## rutile MgF2 (space group P42/mnm, no. 136)
optB86b-vdW results
bulk elastic modulus: 97 GPa
measured: bulk modulus = 99.1 GPa

## rock-salt KCl
DFT (LDA) results
bulk elastic modulus: 24 GPa
measured: bulk modulus = 19.7 GPa (4.2 K)

## spinel ZnCr2O4
revPBE results
bulk elastic modulus: 166 GPa
measured: bulk modulus = 183.1 GPa (spinel)

## cubic PdH (space group Fm-3m, no. 225)
MS2 results
bulk elastic modulus: 199 GPa
measured: bulk modulus = 187 GPa (polycrystal, X-ray diffraction in a diamond anvil cell)